| formula | symmetry | case | functional | remark | result | lab value |
|---|---|---|---|---|---|---|
| Zn₄Sb₂IBr | I4̄ | - | PET-OMAD-S (machine-learned potential) | - | bulk modulus 34 GPa | - |
| Zn₂SiO₄ | I4̄2m | pressurized to 3 GPa | r2SCAN | - | volume 12.0 Å³/atom | Zn2SiO4 (R-3) at ambient pressure: volume = 12.46 Å³/atom (diffraction) |
| InGa2BP4 | R3m | - | r2SCAN | without LO-TO splitting | highest zone-center phonon frequency 725 cm-1 | - |
| chalcopyrite MgSiP₂ | - | pressurized to 1.5 GPa | HSE06 | - | calculated band gap 1.95 eV | MgSiP2 (chalcopyrite, I-42d) at ambient pressure: band gap = 2.34 eV (UV-vis-NIR transmittance) |
| ZnMnHg₂S₂Se₂ | P1 | - | r2SCAN | - | hole mass (harmonic mean over directions) 0.343 m_e; largest spin moment on one atom 4.356 μB | - |
| Mg₂Sr₄Sb₃As | Cm | - | WC | - | volume 32.3 Å³/atom | - |
| Cd4ZnHgSe6 | P1 | - | MS2 | doubtful: it includes the strain energy of another functional's geometry | formation energy -0.52 eV/atom | - |
| Al₂PtSr | R3̄m | - | PET-OMat-S (machine-learned potential) | - | shear modulus (Hill average) 31.51 GPa; Young's modulus (Hill average) 80.23 GPa; elastic constant C11 159.9 GPa; elastic constant C12 46.11 GPa; elastic constant C13 21.94 GPa; elastic constant C33 74.95 GPa | - |